Calculated properties

Rb4SeS3 [Cmmm] / HSE06 hybrid DFT / calculated band gap 2.4 eV
radium cadmium oxide RaCdO2 [I4/mcm] / HSE06 hybrid DFT / calculated band gap 1.8 eV
zirconium titanium molybdenum selenide Zr2TiMo4Se14 [P312], start: HSE06 / GW (G0W0@HSE06) / calculated band gap 0.7 eV
Cs2AuI [Fm-3m] / r²SCANh / calculated band gap 3.8 eV
BaGa12O19 (barium hexagallate) [P63mc] / HSE06 hybrid DFT / calculated band gap 4.1 eV
potassium sodium antimonide KNa2Sb [Fm-3m] / DD-RSH-CAM with spin-orbit coupling / calculated band gap 1.6 eV; vs experimental value: band gap 1.0 eV (cubic, AlCu2Mn type, p-type)
strontium rhenium oxide SrReO3 [Pnma] / HSE06 hybrid DFT / calculated band gap 2.5 eV
magnesium mercury zinc telluride MgHgZn2Te4 [I-4] / HSE06 hybrid DFT / calculated band gap 1.8 eV
Cu4(SO4)Te [P1] / r²SCAN+rVV10 / calculated band gap 0.3 eV
Zn2Co3AlS8 [P-43m] / HSE06 hybrid DFT / calculated band gap 1.8 eV
cadmium tantalum oxide Cd4Ta2O9 [P-3c1], start: r²SCAN / GW (G0W0@r²SCAN) / calculated band gap 4.1 eV
strontium silver bismuth arsenide Sr2Ag2BiAs [Pmmn] / r²SCAN+rVV10 / calculated band gap 0.0 eV
calcium manganese technetium oxide Ca2MnTc3O9 [Pnma] / HSE06 hybrid DFT / calculated band gap 2.5 eV
PtTiSF6 [C2221] / r²SCAN+U+rVV10 / calculated band gap 0.0 eV
BiMnO3 (bismuth manganite) [Pc] / r²SCAN+U / calculated band gap 0.0 eV; vs experimental value: BiMnO3 (monoclinic distorted perovskite, C2/c): band gap 0.9 eV (powder, soft X-ray emission and absorption)
zinc silicate phase III / r2SCAN meta-GGA / calculated band gap 3.4 eV; vs experimental value: Zn2SiO4 (willemite, R-3): band gap 5.4 eV
GdRuO3 perovskite / HSE06 hybrid DFT / calculated band gap 1.7 eV
barium iridium sulfide Ba2Ir2S5 [P-1] / r2SCAN meta-GGA / calculated band gap 0.7 eV
BaYCuFeO5 [P4mm] / HSE06 hybrid DFT / calculated band gap 2.7 eV
Ti2VCoZnSi [P4/nmm] / r2SCAN meta-GGA / calculated band gap 0.0 eV
BeCN2 [Pc] / HSE06 hybrid DFT / calculated band gap 3.0 eV
CsBaSi2NH6F22 [P1] / HSE06 hybrid DFT / calculated band gap 6.8 eV
Y5SiP3 [R3m] / HSE06 hybrid DFT / calculated band gap 0.0 eV
ZrF4 (zirconium tetrafluoride) [Cmme] / r²SCAN+rVV10 / calculated band gap 5.0 eV